Compound	Space group	Case	experiment	Method	Remark	Result
B2 InPd	-	+2.25% [111] uniaxial strain, lateral dimensions fixed	-	DFT (PBEsol)	-	lowest ω$_{opt}$(Γ) (< 0 if imaginary) 123.3 cm⁻¹
Cu$_{2}$CaSiS$_{4}$	I$\bar{4}$2m	+1.6% [100] uniaxial strain, lateral dimensions fixed	-	DFT-LDA	-	elastic strain energy 1.803 meV/atom; σ$_{uniaxial}$ (tensile > 0) 1.894 GPa
GaAlNb$_{7}$TaGe$_{2}$	P1	-	-	HSE06 hybrid DFT	-	cell volume per atom 17 Å^3/atom
YCrF6	Fm-3m	-	-	r2SCAN+rVV10	doubtful	CBM effective mass 1.52 m_e
Cu$_{4}$LaBa	P6/mmm	in the unit cell of BaLaZn$_{4}$	-	HSE06 hybrid DFT	-	lowest ω$_{opt}$(Γ) (< 0 if imaginary) 36.58 cm⁻¹
Cr$_{2}$Mo$_{6}$ZrHf$_{3}$	R3m	-	-	MACE-MPA-0 (machine-learned potential)	-	isotropic aggregate V$_{S}$ 2.508 km/s; θ$_{D}$ from the mean sound velocity 324.0 K
ZrMg$_{2}$S$_{4}$	C2/m	-	-	DFT (PBEsol)	-	bulk elastic modulus 46 GPa
W$_{2}$MoN$_{6}$	C222	under 0.5 GPa	-	HLE16	doubtful	average high-frequency dielectric constant 14.75; isotropically averaged refractive index n(λ → ∞) 3.840
HgCs$_{2}$GeSe$_{4}$	I$\bar{4}$2m	-3.6% [110] uniaxial strain, lateral dimensions fixed	-	DFT-LDA	-	elastic strain energy 4.577 meV/atom; σ$_{uniaxial}$ (tensile > 0) -1.348 GPa
NiAs-type SnPt	-	-	volume 19.78 Å³/atom (diffraction)	PET-OMAD-S (machine-learned potential)	-	cell volume per atom 20 Å^3/atom
Ba2AlBiO6	Fm-3m	-	-	HSE06 hybrid DFT	doubtful	directionally averaged hole effective mass (harmonic mean) 0.973 m_e
wurtzite MgSe	P63mc	+1.5% uniaxial strain along [1-100]	unstrained MgSe (zincblende, F-43m): band gap 4.0 eV	ωB97X	-	computed band-gap energy 8.0 eV